ReAlSi (C2)
functional: r²SCAN+rVV10, averaged at 300 K
average hole effective mass: 0.30 m0

YSeI (#59)
functional: a calculation of effective masses (r²SCAN on HSE06+D3's structure, without spin-orbit coupling)
average hole effective mass: 0.87 m0
electron density-of-states effective mass: 1.96 m0
m*e along the lightest axis: 0.72 m0
largest principal value of the conduction-band effective mass tensor: 1.39 m0
interband spacing to the next-higher band at the electron band edge: 0.08 eV
hole density-of-states effective mass: 1.38 m0

NaCdP (Pnma)
functional: r²SCAN, averaged at 300 K
average hole effective mass: 0.62 m0

samarium chromite (#62)
functional: r²SCAN, averaged at 300 K
average hole effective mass: 4.38 m0

Ba2Ge (#62)
functional: r²SCAN+rVV10, averaged at 300 K
average hole effective mass: 0.461 m0

Pb2HfTiO6 (#107)
functional: r²SCAN, averaged at 300 K
average hole effective mass: 0.58 m0

Li2HfO3 (C2/m)
functional: r²SCAN+rVV10, averaged at 300 K
average hole effective mass: 2.08 m0

ZnGa2SnP4 (Pm)
functional: a calculation of effective masses (r²SCAN on HSE06's structure, without spin-orbit coupling)
average hole effective mass: 0.37 m0
electron density-of-states effective mass: 0.25 m0
m*e along the lightest axis: 0.15 m0
largest principal value of the conduction-band effective mass tensor: 0.29 m0
interband spacing to the next-higher band at the electron band edge: 0.87 eV
hole density-of-states effective mass: 1.04 m0

Cu3TeI (#25)
functional: r²SCAN+rVV10, averaged at 300 K
average hole effective mass: 0.55 m0

Tl3SbS3 (#160)
functional: r²SCAN+rVV10, averaged at 300 K
average hole effective mass: 0.71 m0
experiment: hole mass 0.196 m_e (light holes, 10 K, from exciton line shapes in wavelength-modulated reflection)

SrGa4O7 (#15)
functional: r²SCAN, averaged at 300 K
average hole effective mass: 2.86 m0

NaLaGe2Se4 (Cm)
functional: r²SCAN, averaged at 300 K
average hole effective mass: 0.55 m0

ZrGeO4 (I41/a)
functional: r²SCAN+rVV10, averaged at 300 K
average hole effective mass: 3.29 m0

CaFeZnAs2 (P21/c)
functional: r²SCAN, averaged at 300 K
average hole effective mass: 2.49 m0

Cs2TlSbI6 (#87)
functional: r²SCAN+rVV10, averaged at 300 K
average hole effective mass: 0.16 m0

GaSeBr (#186)
functional: a calculation of effective masses (r²SCAN on HSE06+D3's structure, without spin-orbit coupling)
average hole effective mass: 2.02 m0
electron density-of-states effective mass: 0.20 m0
m*e along the lightest axis: 0.16 m0
largest principal value of the conduction-band effective mass tensor: 0.37 m0
interband spacing to the next-higher band at the electron band edge: 0.68 eV
hole density-of-states effective mass: 3.53 m0

Cs2P3 (#69)
functional: r²SCAN, averaged at 300 K
average hole effective mass: 1.008 m0

SbOBr (P4/nmm)
functional: r²SCAN, averaged at 300 K
average hole effective mass: 0.81 m0

Rb4PdS (#141)
functional: r²SCAN+rVV10, averaged at 300 K
average hole effective mass: 1.62 m0

chalcopyrite zinc tin arsenide
functional: a calculation of effective masses (r²SCAN on HSE06's structure, without spin-orbit coupling)
average hole effective mass: 0.38 m0
electron density-of-states effective mass: 0.03 m0
m*e along the lightest axis: 0.03 m0
largest principal value of the conduction-band effective mass tensor: 0.03 m0
interband spacing to the next-higher band at the electron band edge: 1.24 eV
hole density-of-states effective mass: 0.96 m0
experiment: hole mass 0.35 m_e

Na2CdGeO4 (#7)
functional: r²SCAN, averaged at 300 K
average hole effective mass: 10.53 m0

3R-molybdenum sulfide selenide (#160)
functional: r²SCAN+D4, averaged at 300 K
average hole effective mass: 0.85 m0

Sb4Br3 (P-3)
functional: r²SCAN+D4, averaged at 300 K
average hole effective mass: 0.55 m0

NaPbOCl (#129)
functional: r²SCAN+rVV10, averaged at 300 K
average hole effective mass: 6.98 m0